SCAN gives the Ga<sub>3</sub>Al<sub>2</sub>P<sub>4</sub>As (100) surface (Imm2) (film thickness 7.9 Å) an electron affinity of 4.10 eV. PBEsol gives the ordered Zr<sub>0.5</sub>Ti<sub>0.5</sub>O<sub>2</sub> (100) surface (I-4m2) (film thickness 5.8 Å) an electron affinity of 4.09 eV. PBE predicts that the (11-20) surface of In5P3Sb2 (R3m) (6.5 Å film) has an electron affinity of 4.40 eV. r²SCAN gives the (010) surface of Cd2HgSTe2 (Imm2) (6.7 Å film) an electron affinity of 4.04 eV. HSE06@PBE predicts that the wurtzite SnC (11-20) surface (P6<sub>3</sub>mc) (slab thickness 5.3 Å, H-passivated) has an electron affinity of 1.69 eV. HSE06@PBE predicts that the AlTaO<sub>4</sub> (100) surface (I-4m2) (film thickness 5.7 Å) has an electron affinity of 3.46 eV. PBEsol0 gives a freestanding sheet of BiSc<sub>3</sub>Se<sub>2</sub>TeS<sub>3</sub> (remark: doubtful) an electron affinity of 4.54 eV. WC gives a sheet of HfSeTe (under +4.8% of biaxial strain in its plane) (remark: doubtful) an electron affinity of 4.73 eV. AM05 predicts that the CsKSe (110) surface (F-43m) (film thickness 5.7 Å) has an electron affinity of 1.25 eV. r2SCAN+D3(BJ) predicts that the Al<sub>3</sub>P<sub>2</sub>As (100) surface (Pmn2<sub>1</sub>) (film thickness 9.9 Å) has an electron affinity of 4.58 eV. PBE+D3 predicts that the CuPt-ordered Ga<sub>0.5</sub>Al<sub>0.5</sub>As (11-20) surface (film thickness 12.1 Å) has an electron affinity of 4.19 eV. HSE03 gives a sheet of GaNbS2Se2 (Pm) (2 layers) (remark: doubtful) an electron affinity of 5.36 eV. r²SCAN gives the (11-20) surface of InGaAsBi (R3m) (13.2 Å film) an electron affinity of 4.07 eV. PBE predicts that the (100) surface of VNbO4 (Imm2) (4.0 Å film) has an electron affinity of 3.94 eV. r²SCAN predicts that the 2H-SiC (11-20) surface (P6<sub>3</sub>mc) (slab thickness 7.7 Å, H-passivated) has an electron affinity of 1.88 eV. PBEsol gives a (110)-oriented film of ZnGeAs<sub>2</sub> (ca. 8 Å thick) an electron affinity of 4.58 eV. rev-vdW-DF2 gives the BiYO<sub>2</sub>Te (100) surface (I4mm) (film thickness 7.8 Å) an electron affinity of 2.83 eV. PBE predicts that the ordered Cd<sub>0.5</sub>Hg<sub>0.5</sub>Se (11-20) surface (P3m1) (film thickness 4.3 Å) has an electron affinity of 3.46 eV. PBE predicts that the Sn<sub>2</sub>SiGe<sub>3</sub> (010) surface (Cm) (slab thickness 8.4 Å, H-passivated) has an electron affinity of 3.22 eV. HSE06@PBE gives a freestanding sheet of ordered W<sub>0.5</sub>Mo<sub>0.5</sub>S<sub>2</sub> (C2/m) (3-layer slab) an electron affinity of 3.87 eV. LDA gives the InAlCTe (11-20) surface (R3m) (film thickness 3.9 Å) an electron affinity of 3.79 eV. LAK predicts that the Mg<sub>2</sub>AsI (11-20) surface (R3m) (film thickness 6.6 Å) (remark: doubtful: the cell's symmetry or starting geometry may have kept it from a lower structure) has an electron affinity of 3.28 eV. PBEsol gives the (101) surface of rutile GeO2 (P42/mnm) (4.8 Å film) an electron affinity of 4.86 eV. PBE predicts that the ordered Ga<sub>0.4</sub>Al<sub>0.6</sub>Sb (100) surface (C2) (film thickness 14.5 Å) has an electron affinity of 4.12 eV. PBE gives the (11-20) surface of LiNbO2 (P63/mmc) (7.3 Å film) an electron affinity of 2.69 eV. As measured, the (100) surface of Ga2O3 (C2/m) has an electron affinity of 4 eV (single crystal, (100) face, photoemission spectroscopy). optB88-vdW predicts that the monoclinic Ga<sub>2</sub>O<sub>3</sub> (100) surface (film thickness 11.9 Å) has an electron affinity of 5.12 eV. PBEsol gives the HfSiC<sub>2</sub> (11-20) surface (R3m) (film thickness 9.8 Å) an electron affinity of 3.00 eV. Experimentally, SnS2 (P-3m1) has an electron affinity of 4.24 eV. PBE0@PBE predicts that a sheet of 2H-SnS2 (P-3m1) (4 layers) has an electron affinity of 4.67 eV. HSE06 predicts that a freestanding sheet of WSe<sub>2</sub> has an electron affinity of 3.46 eV. PBE gives the antifluorite Li<sub>2</sub>Te (110) surface (Fm-3m) (film thickness 11.5 Å) an electron affinity of 2.46 eV. When SnSe2 (P-3m1) is measured, the electron affinity is 5.18 eV (n-type). HSE06 gives the SnSe<sub>2</sub> (10-11) surface (P6<sub>2</sub>22) (film thickness 10.1 Å) (remark: doubtful: the cells may differ in a second way, such as a distortion that only some of them made, so their differences needn't come from the stated change) an electron affinity of 5.28 eV. HSE06@PBE predicts that the Nowotny–Juza LiZnN (110) surface (film thickness 7.0 Å) has an electron affinity of 2.33 eV.